First-principles data

Calculations on Y2O3 (space group Pbcn) with DFT-PBE yield a m_e* of 1.22 mₑ.
With DFT-PBE, we obtain for orthorhombic tridymite (SiO2) (space group C222_1) (-4.5% uniaxial deformation along [010], cell otherwise fixed) a mean distance to the closest neighbouring atom of 1.618 Å, a shortest bond length from Si to its first coordination sphere of 1.612 Å and a distance from silicon to the furthest atom in its first coordination sphere of 1.629 Å.
Calculations on Cl3 Fe1 (space group Pm-3m) (P = 2 GPa) with DFT-PBEsol yield a volume of 24.8 Å^3/atom. Measurements on Cl3 Fe1 (R-3) at ambient pressure find a volume of 23.04 Å³/atom (diffraction).
With PBEsol+D3(BJ), we obtain for Cd1 Mg2 S3 Se1 Zn1 (space group Cm) (biaxially strained by -2.4% in the (001) plane) a m_e* of 0.20 mₑ.
With SevenNet-l3i5 (machine-learned potential), we obtain for Hf3 O16 Ti2 Zr3 (space group C2) (biaxially strained by +1% in the (010) plane) a volume of 11.4 Å^3/atom.
With DFT-r2SCAN, we obtain for C15 ZrV2 (space group Fd-3m) a volume of 16.4 Å^3/atom. As measured, it has a volume of 17.23 Å³/atom (diffraction).
With DFT-r2SCAN, we obtain for Ga1 In1 Sc2 Se6 (space group P-3m1) a volume of 26.1 Å^3/atom.
With MACE-MPA-0 (machine-learned potential), we obtain for Ba3 O9 Sn1 Zr2 (space group P4/mmm) an enthalpy of formation of -3.03 eV atom⁻¹.
Calculations on Ir1 Ru5 (space group P-6m2) (+2.4% uniaxial deformation along [1-100], cell otherwise fixed) with DFT (LDA) (remark: doubtful: the k-mesh, or the interpolation on it, may be too coarse) yield a N(E) within ~0.2 eV of E_F of 0.827 states/eV per atom.
With DFT-PBE, we obtain for Al1 As1 B1 Sb1 (space group R3m) a volume of 21.2 Å^3/atom.
With DFT-PBE, we obtain for 4H-SiC (biaxially strained by +0.8% in the (0001) plane) an out-of-plane strain normal to (0001) of -0.148 %.
With PET-MAD-S 1.6 (machine-learned potential), we obtain for Ge1 Mo1 Si1 (space group I4mm) a volume of 14.1 Å^3/atom.
With ADP (force field), we obtain for Cr (space group Im-3m) a volume of 11.9 Å^3/atom. When it is measured, the volume is 11.99 Å³/atom (diffraction).
With DFT-PBEsol, we obtain for Sc2In3AlN6 (space group Pm) (-1% uniaxial strain along [100]) a volume of 11.4 Å^3/atom.
Calculations on O4 Si1 Sn1 (space group P2) (under uniaxial strain of -1.5% in the [010] direction) with DFT-PBE (remark: doubtful) yield a hole effective mass (harmonic mean over directions) of 6.589 mₑ.
Calculations on Al2 Ga1 In1 N4 (space group P-42m) (under uniaxial strain of +0.8% in the [001] direction) with DFT-PBEsol yield a lattice parameter along the a axis of 4.549 Å, a unit cell dimension c of 4.583 Å, a ρ_calc of 5.158 g/cm³, a mean distance to the closest neighbouring atom of 1.946 Å, a shortest bond length from Al to its first coordination sphere of 1.914 Å and a distance from aluminum to the furthest atom in its first coordination sphere of 1.914 Å.
With r2SCAN+D3(BJ), we obtain for Nb1 S8 W3 (space group Pm) a computed bandgap of 0.00 eV.
Calculations on Co4 Ta1 V1 (space group F-43m) (under uniaxial strain of -1.2% in the [001] direction) with DFT-PBEsol (remark: doubtful) yield a net magnetization of 0.09 Bohr magnetons per atom.
Calculations on Eu1 Sn3 (space group P4/mmm) with SevenNet-l3i5 (machine-learned potential) yield a volume of 27.5 Å^3/atom.
Calculations on Heusler Ni2MnSb (space group Fm-3m) with DFT-PBEsol yield a N(E) within ~0.2 eV of E_F of 0.544 states/eV per atom, an avg. Fermi velocity v_F of 4.596 10⁵ m/s, a degree of spin polarisation around E_F of -9.85 % and a largest local magnetic moment (spin contribution) of 3.479 μB.
With SCAN, we obtain for Co2PtNi (space group C2/m) a N(E) within ~0.2 eV of E_F of 0.844 states/eV per atom, an avg. Fermi velocity v_F of 3.621 10⁵ m/s, a degree of spin polarisation around E_F of -62.44 % and a largest local magnetic moment (spin contribution) of 1.989 μB.
Calculations on SnSi4Ge5 (space group I-4) (+1.6% uniaxial strain along [001], other dimensions held) with PET-OMat-S (machine-learned potential) yield an elastic strain energy of 1.992 meV per atom and a stress along the uniaxial loading direction (positive for tension) of 1.723 GPa.
Calculations on Mg2TiGeO6 (space group R3) with DFT-PBEsol yield a lattice parameter along the a axis of 5.017 Å, a unit cell dimension c of 13.76 Å, a ρ_calc of 4.402 g/cm³, a mean distance to the closest neighbouring atom of 1.903 Å, a shortest bond length from Ge to its first coordination sphere of 1.853 Å and a distance from germanium to the furthest atom in its first coordination sphere of 1.993 Å.
With DFT-PBE, we obtain for N2 Nb1 Zr1 (space group P-6m2) a volume of 11.4 Å^3/atom.
Calculations on Ba2BiTaO6 (space group I4/m) with SevenNet-l3i5 (machine-learned potential) yield an enthalpy of formation of -2.54 eV atom⁻¹.
Calculations on Mo1 W7 (space group P-4m2) (+3% uniaxial deformation along [110], cell otherwise fixed) with PET-OMat-S (machine-learned potential) yield an elastic strain energy of 19.34 meV per atom and a stress along the uniaxial loading direction (positive for tension) of 12.15 GPa.
With DFT-PBEsol, we obtain for Ba2 Ca1 O12 Sr1 Ti4 (space group I4/mmm) (biaxially strained by -2% in the (110) plane) a volume of 11.8 Å^3/atom.
Calculations on VSn2S6 (space group P-3m1) (-1% uniaxial strain along [11-20]) with DFT (LDA) yield a N(E) within ~0.2 eV of E_F of 0.287 states/eV per atom, a degree of spin polarisation around E_F of 84.54 % and a largest local magnetic moment (spin contribution) of 1.365 μB.
Calculations on Cu1 Ir2 (space group I4/mcm) with MACE-MPA-0 (machine-learned potential) yield a min. optical phonon freq. at Γ (imag. as negative) of 64.23 cm⁻¹.
Calculations on Bi1 Mn2 O6 Sc1 (space group R3) with DFT-r2SCAN yield a computed E_g sampled on the k-grid (possibly larger than the full-zone gap, set to 0 when less than 0.1 eV) of 0.57 eV.
Calculations on Co1 Ni1 Ru1 Si6 (space group P3m1) with DFT-PBEsol yield a volume of 13.5 Å^3/atom.
With PET-OMat-S (machine-learned potential), we obtain for C2 Ta1 Zr1 (space group R-3m) an E − E(P-3m1 ordering) of -46.18 meV per atom.